formula, symmetry, case, method, remark, result, experiment
ilmenite-type magnesium metastannate, No. 148, "(0001)-oriented surface, film thickness 18.6 Å", DFT-PBE, -, valence band maximum below the vacuum level 6.0 eV, -
PdBr2 (palladium(II) bromide), No. 166, "ultrathin sheet, 1-layer-thick film", DFT (LDA), -, cleavage energy Ecl 0.4 J m⁻², -
ZrTiTa12, R-3, -, vdW-DF-cx, -, DOS within ~0.4 eV of EF 1.393 states/eV per atom; TiTa6–ZrTa6 mixing energy (R-3 endmembers as reference) 2.391 meV per atom, -
orthorhombic barium titanate, -, "titanium-site niobium, +0.5% (001) epitaxial strain, dopant fraction 1/6", DFT-PBE, doubtful, energy of substitution 1.2 eV, -
hexagonal diamond (carbon), -, "(0001)-oriented surface, 14.6-Å-thick slab passivated with hydrogen", HSE06@PBE, -, computed energy band gap 3.0 eV, bulk C (phase not stated): band gap = 5.4 eV
In (indium), No. 64, "(0 0 1)-oriented surface, film thickness 10.1 Å", PBE+D3(BJ), -, work function Φ 3.8 eV, In (I4/mmm): work function = 4.12 eV
Sb4 Se1 Te5, No. 1, -, PBE0, -, computed max. energy gap near EF 0.779 eV; computed electronic gap between occupied and empty levels 0.779 eV, -
AuCuSn2, Pnnm, -, DFT-PBEsol, -, heat of formation -0.1 eV per atom, -
Al1 As3 Ga3 P1, No. 8, "(0 1 0)-oriented surface, film thickness 7.9 Å", DFT-r2SCAN, -, surface energy γ 0.8 J m⁻², -
scandium aluminum nitride (ScAlN2), No. 164, "scandium-site hafnium (site 1 of 2), substituted fraction x = 1/12", DFT-PBE, -, computed max. energy gap near EF 0.248 eV; computed electronic gap between occupied and empty levels 0.000 eV, -
Hf1 Si8 Ta1 Ti1 V1, No. 8, -, DFT-PBE, -, DOS within ~0.4 eV of EF 0.447 states/eV per atom, -
TiO2 (titanium dioxide), No. 62, "(0 1 0)-oriented surface, film thickness 9.4 Å", DFT-PBE, -, conduction band minimum below the vacuum level 4.4 eV, TiO2 (phase not stated): electron affinity = 4.1 eV
1T-platinum diselenide, No. 164, -, DFT (LDA), -, atomic volume 19 Å³/atom, volume = 20.18 Å³/atom (diffraction)
intermetallic Au3CuSn4, No. 12, "(1 0 0)-oriented surface, film thickness 5.4 Å", DFT (LDA), -, computed energy band gap 0.0 eV, -
MgC2 (magnesium acetylide), No. 139, "(0 0 1)-oriented surface, film thickness 8.4 Å", DFT (LDA), -, conduction band minimum below the vacuum level 4.6 eV, -
Br1 Ga2 P1, -, ultrathin sheet, DFT-PBEsol, -, heat of formation -0.4 eV per atom, -
hafnium zirconium carbide (Hf2ZrC3), No. 164, -, optB88-vdW, -, DOS within ~0.2 eV of EF 0.136 states/eV per atom, -
TiSiO4, Cmmm, -, DFT (LDA), -, heat of formation -3.2 eV per atom, -
calcium titanium manganese oxide (Ca2TiMnO6), No. 123, -, LDA+U, -, net magnetic moment μ 0.3 Bohr magnetons per atom, -
LiAg2, P-3m1, "Cd substituting for Li, 1 in 9", DFT (LDA), -, DOS within ~0.4 eV of EF 0.272 states/eV per atom, -
sodium cobalt fluoride (NaCoF4), No. 65, "fluorine-site oxygen (next to 1 Co), dopant: O, 25%", DFT-HSE06, -, computed max. energy gap near EF 2.934 eV; computed electronic gap between occupied and empty levels 2.934 eV; total spin moment per cell 3 Bohr magnetons; largest atomic spin magnetic moment 2.037 Bohr magnetons, -
intermetallic LaCu2Sn2, No. 129, "(1 0 0)-oriented surface, film thickness 4.5 Å", DFT-r2SCAN, doubtful, DOS within ~0.2 eV of EF 0.282 states/eV per atom, -
Sb4 Se3 Te3, No. 12, -, PET-OMAD-S+D3(BJ) (machine-learned potential), without LO-TO splitting, highest optical phonon frequency at Γ 184 cm-1, -
cobalt nickel boride (CoNiB), No. 69, -, SevenNet-l3i5 (machine-learned potential), -, B0 245 GPa, -